First-principles data

In₄P₃Cl₃ (P1̄), -2% biaxial strain in the (001) plane by optB88-vdW => density of states within about 0.2 eV of the Fermi energy 0.349 states/eV per atom, strain-induced change in total energy 4.182 meV atom⁻¹, ⟨σ∥⟩ (tension positive) -1.231 GPa
Pb₂AsVO₆ (Pmm2) by DFT-PBEsol => density 7.719 g/cc, mean NN distance 1.939 angstrom, a 3.869 angstrom, length of lattice vector b 7.723 angstrom, c lattice constant 4.581 angstrom, average distance from the V site to its 5 nearest neighbors 1.871 angstrom
TiMo2SnSe8 (C2/m) by GFN1-xTB (tight binding) (remark: doubtful: it relaxed to a cell whose proportions differ from the given one's by over 8%) => mean atomic volume 21.3 Å³/atom
CsHgAs₃O₆ (R3) by TPSS => harmonic average of the effective mass of holes over crystal directions 0.948 m_0
Al2SeS (P-6m2) by r2SCAN+rVV10 => mean atomic volume 23.4 Å³/atom
Y2TaNbO8 (C2), -1.5% biaxial strain in the (100) plane by DFT-PBEsol => mean atomic volume 11.8 Å³/atom
LaCeBr6 (P-6), -2% uniaxial strain along [11-20] by PET-OMat-S (machine-learned potential) => strain-induced change in total energy 0.822 meV atom⁻¹, tension-positive uniaxial stress -0.434 GPa
LaTiAl4 (P6/mmm), +1.5% uniaxial strain along [11-20] by PW91 => calculated bandgap 0.00 eV
MnCoNi₆ (P4/mmm) by MACE-MPA-0 (machine-learned potential) => bulk modulus K 194 GPa
fcc Ir (Fm-3m) by DFT-r2SCAN => bulk modulus K 379 GPa; vs lab value: bulk modulus = 363 GPa
Al₅InN₆ (P31m), +1.5% biaxial strain in the (0001) plane by DFT-PBE => calculated minimum direct band gap 2.697 eV
ordered In₀.₆Al₀.₄P (R3m), -1.2% biaxial strain in the (0001) plane by DFT-PBE => effective mass of electrons 0.11 m_0
TiHf₂NbO₈ (Cmmm) by MACE-MPA-0 (machine-learned potential) => mean atomic volume 12.2 Å³/atom
rock-salt NbC (Fm3̄m), on the lattice of NbN by DFT-PBE => mean NN distance 2.210 angstrom, average distance from the C site to its 6 nearest neighbors 2.210 angstrom
CdMn₂Te₃ (P3m1), -1% uniaxial strain along [0001] by DFT-PBE => mean atomic volume 25.4 Å³/atom
TiSn₂S₃Se₃ (P3m1) by DFT-HSE06 => calculated minimum direct band gap 1.064 eV
Ba₂CuWSe₆ (I4/m) by DFT-PBEsol => density 6.605 g/cc, mean NN distance 2.633 angstrom, a 6.583 angstrom, c lattice constant 11.55 angstrom, average distance from the W site to its 6 nearest neighbors 2.523 angstrom
HfTa₂ZrSi₄ (Pmm2) by MS2 => density of states within about 0.2 eV of the Fermi energy 0.421 states/eV per atom
rock-salt SnSe (Fm-3m), +2.4% biaxial strain in the (110) plane by DFT-PBE => mean atomic volume 28.7 Å³/atom; vs lab value: unstrained SnSe (Fm-3m): volume = 27.27 Å³/atom (diffraction)
wurtzite GaAs (P63mc) by GFN1-xTB (tight binding) => bulk modulus K 55 GPa; vs lab value: GaAs (F-43m): bulk modulus = 75.4 GPa (single crystal, 298 K, from single-crystal elastic constants)
YAl3Ga2N6 (P3m1), -3.6% biaxial strain in the (0001) plane by DFT-PBEsol => lowest ω_opt(Γ) (< 0 if imaginary) 56.29 cm⁻¹
Mn2NBr (R-3m) by HSEsol (remark: not the ground state) => total magnetic moment per atom 2.30 μB/atom
ordered Si₀.₅Ge₀.₅ (R3̄m) by GFN1-xTB (tight binding) => mean atomic volume 23.2 Å³/atom
ordered AuCl₀.₅Br₀.₅ (Amm2) by DFT-PBEsol (remark: doubtful) => c lattice constant 11.65 angstrom